First-principles data

At the PET-OMat-S (machine-learned potential) level, SnBe₃S₃Se in No. 25 shows a mean atomic volume of 18.7 Å3/atom.

At the GGA-PBEsol level, scheelite-type scandium vanadate ((001) plane strained biaxially by -1%) shows a mean atomic volume of 10.2 Å3/atom. In the lab, unstrained ScVO4 (I41/amd) shows a volume of 11.79 Å³/atom (296 K, diffraction).

At the r²SCAN level, PbCd4S3Se2 in C2/m shows a mean atomic volume of 22.6 Å3/atom.

At the r²SCAN+D3(BJ) level, PdO2F5 in P1 shows a mean atomic volume of 12.2 Å3/atom.

At the r²SCAN+D3(BJ) level, GeBiSe in No. 12 shows a mean atomic volume of 29.6 Å3/atom.

At the r²SCAN level, Sn₄Ge₁₀SiC in No. 1 ((001) plane strained biaxially by -1.5%) shows a mean atomic volume of 23.3 Å3/atom.

At the GGA-PBEsol level, BaVAs2O8 in C2/m (+0.5% biaxial strain in the (001) plane) shows a mean atomic volume of 14.5 Å3/atom. In experiments on unstrained BaVAs2O8 (P21/c), the volume is 13.99 Å³/atom (diffraction).

According to AM05+U, LaNiO₃ (lanthanum nickel oxide) in No. 221 has a mean atomic volume of 10.6 Å3/atom. Measurements on LaNiO3 (R-3c) find a volume of 11.25 Å³/atom (diffraction).

At the GGA-PBEsol level, UCuAs₂ (uranium copper arsenide) in No. 129 shows a mean atomic volume of 17.8 Å3/atom.

According to GGA-PBEsol, BaGdFe₄O₇ (barium gadolinium iron oxide) in No. 82 has a mean atomic volume of 13.6 Å3/atom.

According to r²SCAN, PrMo₂Si₂C in No. 123 has a mean atomic volume of 16.2 Å3/atom. In the lab, PrMo2Si2C (P4/mmm) shows a volume of 16.01 Å³/atom (295 K, diffraction).

At the PET-OMat-S+D3(BJ) (machine-learned potential) level, C₆FI₂N₃O₆ in No. 5 (under 1 GPa pressure) shows a mean atomic volume of 14.4 Å3/atom.